Compound  Symmetry  Case  Functional  Result  expt.
cubic KH  Fm-3m  -  PBEsol  G_VRH 11.39 GPa; VRH-averaged elastic modulus E 27.38 GPa; C11 33.67 GPa; C12 6.16 GPa; C44 10.04 GPa  -
zinc-blende GaSb  F-43m  +1% uniaxial strain along [001]  PBEsol  G_VRH 30.78 GPa; VRH-averaged elastic modulus E 76.69 GPa; strain-induced change in total energy 0.389 meV atom⁻¹; σ (uniaxial, tension positive) 0.593 GPa; ν_VRH 0.246; longitudinal wave velocity of the polycrystalline aggregate 4.054 km s⁻¹  unstrained GaSb (F-43m): shear modulus = 34.2 GPa (isotropic average of measured elastic constants), Poisson's ratio = 0.248 (isotropic average of measured elastic constants), longitudinal speed of sound = 4.26 km/s (298 K); unstrained GaSb (zincblende, F-43m): Young's modulus = 88 GPa (isotropic polycrystal average)
rhombohedral ordered CoGe0.25Si0.75  R3  -  PET-OMAD-S (machine-learned potential)  G_VRH 108.7 GPa; VRH-averaged elastic modulus E 278.8 GPa; C11 359.8 GPa; C12 139.2 GPa; C13 141.6 GPa; C33 363.1 GPa  -
orthorhombic HfSn3O8  Immm  -  PET-OMAD-S (machine-learned potential)  G_VRH 68.33 GPa; VRH-averaged elastic modulus E 183.2 GPa; highest Γ-point phonon frequency of the simulation cell 750.2 cm⁻¹; ΔH_mix relative to SnO2 (P42/mnm) and HfO2 (P42/mnm) 15.13 meV atom⁻¹; ν_VRH 0.340; longitudinal wave velocity of the polycrystalline aggregate 6.141 km s⁻¹  -
cubic Ni3RhAl4  Im-3m  -  PET-OMAD-S (machine-learned potential)  G_VRH 48.29 GPa; VRH-averaged elastic modulus E 132.1 GPa; highest Γ-point phonon frequency of the simulation cell 373.6 cm⁻¹; ΔH_mix relative to NiAl (Pm-3m) and RhAl (Pm-3m) 24.04 meV atom⁻¹; ν_VRH 0.367  -
cubic Ba3PbSe4  Pm-3m  -  PBEsol  G_VRH 22.35 GPa; VRH-averaged elastic modulus E 57.06 GPa; ν_VRH 0.277; longitudinal wave velocity of the polycrystalline aggregate 3.542 km s⁻¹; S-wave velocity of the polycrystalline material 1.968 km s⁻¹; Debye temperature from elastic constants 202.2 K  -
zinc blende ZnSe  F-43m  -  PBEsol  G_VRH 28.48 GPa; VRH-averaged elastic modulus E 74.53 GPa; C11 88.16 GPa; C12 53.28 GPa; C44 39.56 GPa; ν_VRH 0.309  shear modulus = 29.1 GPa, Young's modulus = 70.3 GPa (polycrystal, CVD material), C11 = 87.2 GPa (zinc blende), C12 = 48.8 GPa (cubic, 293 K), C44 = 39.6 GPa (cubic), Poisson's ratio = 0.28 (sphalerite, CVD material)
BaSr2Al3Si3H3  R3  -  PET-OMAD-S (machine-learned potential)  G_VRH 38.31 GPa; VRH-averaged elastic modulus E 92.02 GPa; highest Γ-point phonon frequency of the simulation cell 1184 cm⁻¹; ΔH_mix relative to SrAlSiH (P3m1) and BaAlSiH (P3m1) 2.493 meV atom⁻¹; ν_VRH 0.201; longitudinal wave velocity of the polycrystalline aggregate 5.416 km s⁻¹  -
B2 RhAl  Pm-3m  -  PBEsol  G_VRH 100.3 GPa; VRH-averaged elastic modulus E 260.2 GPa; C11 315.3 GPa; C12 162.3 GPa; C44 120.3 GPa; ν_VRH 0.297  -
cubic Rb4BrF3  Pm-3m  -  PBEsol  G_VRH 10.56 GPa; VRH-averaged elastic modulus E 26.94 GPa; highest Γ-point phonon frequency of the simulation cell 186.8 cm⁻¹; ν_VRH 0.276; longitudinal wave velocity of the polycrystalline aggregate 3.127 km s⁻¹; S-wave velocity of the polycrystalline material 1.740 km s⁻¹  -
O3-NaRhO2  R-3m  -  PBEsol  G_VRH 69.80 GPa; VRH-averaged elastic modulus E 177.6 GPa; C11 283.5 GPa; C12 92.59 GPa; C13 74.85 GPa  -
delafossite CuInO2  R-3m  -  PBEsol  G_VRH 36.56 GPa; VRH-averaged elastic modulus E 100.6 GPa; C11 178.4 GPa; C12 79.28 GPa; C13 108.8 GPa; C33 336.5 GPa  -